CdZnTe2 [P3m1] (uniaxial [11-20] strain of -3%) was studied in bond-order (force field), where its volume equals 30.3 Å³ per atom. PtPdNi2Ge4 [Pm] was studied in DFT (PBEsol), where its shortest distance from Pt to its first shell of neighbours equals 2.408 Å and its longest distance from Pt to its first shell of neighbours equals 2.891 Å. TiNiSi4 [R-3m] was studied in DFT (PBEsol), where its volume equals 14.4 Å³ per atom. Within DFT (PBE), TaN [P63/mmc] is found to have a resistivity times mean free path, ρλ (in the basal plane) of 36.99 10⁻¹⁶ Ω m² and a resistivity times mean free path, ρλ (along c) of 20.22 10⁻¹⁶ Ω m². Within r2SCAN meta-GGA, TaP [Fm-3m] is found to have a volume of 16.1 Å³ per atom. Within HSE06@PBE, Cd2SSe [P3m1] (+2.25% (0001) biaxial strain) is found to have a calculated band gap of 1.63 eV. AlBiO4 [P3221] (on the lattice of AlSbO4) was studied in mBJ, where its mean electron effective mass equals 0.81 electron masses. Within r2SCAN meta-GGA, hcp Ru (+0.75% (10-10) biaxial strain) is found to have a density of states within about 0.2 eV of the Fermi level of 0.801 states/eV per atom, a mean Fermi velocity of 6.584 10⁵ m/s, an energy relative to the unstrained cell of 3.256 meV/atom and a mean in-plane stress, positive in tension of 5.212 GPa. Within WC, GdN [Fm-3m] (at 8 GPa) is found to have a net magnetic moment of 3.50 μB per atom. In experiments on GdN (Fm-3m) at ambient pressure, the saturation moment per atom is 3.5 μB. TaZrW2 [P2/m] was studied in DFT (PBEsol), where its lowest optical phonon at the zone centre (negative if imaginary) equals 118.7 cm⁻¹. Sn2GeSiO8 [P2/m] (+4.5% biaxial (001) strain at constant perpendicular cell length) was studied in HSE06@PBE, where its calculated band gap equals 2.03 eV. Within rigid-ion Morse (force field), TiSi2O6 [C222] (P2 ordered phase, 67% dissimilar pairs) is found to have an energy relative to the C222 order with 67% unlike pairs of 0.000 meV/atom. Cu5ZnO6 [Amm2] was studied in MACE-MPA-0 (machine-learned potential), where its volume equals 11.2 Å³ per atom. Within DFT (PBE), Ga3P2As [P3m1] is found to have a density of 4.400 g/cm³, a mean distance to the nearest neighbour of 2.398 Å, a lattice constant a of 3.948 Å, a lattice constant c of 9.672 Å and a mean distance from the Ga site to its 4 nearest neighbours of 2.418 Å. Within PET-OMat-S (machine-learned potential), Mg3HgSTe3 [Pmm2] is found to have a formation energy of -0.75 eV per atom. Within DFT-LDA, Fe2Co4PbSi [R-3m] is found to have a net magnetic moment of 1.13 μB per atom. MgGeN2 [P3m1] was studied in DFT (PBE), where its elastic constant C44 equals 55.61 GPa, its Poisson's ratio (Hill average) equals 0.268, its longitudinal speed of sound in a polycrystal equals 7.249 km/s, its transverse speed of sound in a polycrystal equals 4.081 km/s and its elastic Debye temperature equals 585.5 K. La2FeAlO6 [P4/mmm] was studied in SevenNet-0 (machine-learned potential), where its volume equals 11.7 Å³ per atom. Within r2SCAN meta-GGA, Au2Pb [Fd-3m] (-1% biaxial strain in the (001) plane) is found to have a volume of 21.5 Å³ per atom. In experiments on unstrained Au2Pb (Fd-3m), the volume is 20.75 Å³/atom (diffraction). An isolated sheet of MoZrTiS6 was studied in r2SCAN meta-GGA, where its net magnetic moment equals 0.22 μB per atom. Within PET-OMat-S (machine-learned potential), a sheet of BiSbSeTe2 (+1.5% biaxial strain in its plane) (remark: without LO-TO splitting) is found to have a highest zone-center phonon frequency of 167 cm⁻¹. ZrSiO4 [I41/amd] (+0.5% (100) biaxial strain) was studied in r2SCAN meta-GGA (remark: doubtful), where its mean electron effective mass equals 3.42 electron masses. Within PBE+D3, Al3As2P [P3m1] is found to have a formation energy of -0.54 eV per atom. CoPd3 [P4/mmm] was studied in DFT (PBEsol), where its density of states within about 0.2 eV of the Fermi level equals 1.581 states/eV per atom, its mean Fermi velocity equals 1.975 10⁵ m/s, its spin polarisation near the Fermi level equals -58.57 % and its largest spin moment on one atom equals 2.062 μB. Experiment gives CoPd3 (alloy, Fm-3m) an ordered moment of 2 μB (for Co, neutron diffuse scattering). A-La2O3 (-1.5% (0001) biaxial strain) was studied in PBE+D3(BJ), where its lowest optical phonon at the zone centre (negative if imaginary) equals 104.5 cm⁻¹. ZnAl [Fd-3m] was studied in DFT (PBE) (remark: doubtful: it includes the strain energy of another functional's geometry), where its formation energy equals 0.14 eV per atom. Within HSEsol, HfVTi2O8 [Cmm2] is found to have a net magnetic moment of 0.08 μB per atom. Within SevenNet-l3i5 (machine-learned potential), In2AsSb [P3m1] (+1% (0001) biaxial strain) is found to have a lowest optical phonon at the zone centre (negative if imaginary) of 39.25 cm⁻¹. BaZr3O6 [R32] was studied in DFT (PBEsol), where its density equals 6.205 g/cm³, its mean distance to the nearest neighbour equals 2.113 Å, its lattice constant a equals 5.967 Å, its lattice constant c equals 13.20 Å and its mean distance from the Zr site to its first shell of neighbours equals 2.149 Å. Hf2TiO6 [P-3m1] was studied in MACE-MPA-0 (machine-learned potential), where its volume equals 10.4 Å³ per atom. Within DFT (PBE), Na5CoSO2 [P4/mmm] (-0.5% biaxial strain in the (001) plane) is found to have a strain normal to the (001) plane of 0.214 %. Within RPBE, an isolated sheet of GeSb2S4 (-1% in-plane biaxial strain) is found to have a calculated band gap of 0.27 eV.